Calculations on fct iron platinum with PBEsol yield a DOS near E_F (about ±0.4 eV) of 0.775 states/eV per atom, a spin polarization near the Fermi level of -32.54 % and a maximum local spin moment of 2.872 Bohr magnetons. Experiment gives it an ordered moment of 2.8 μB (for Fe, by neutron diffraction, on a bulk sample).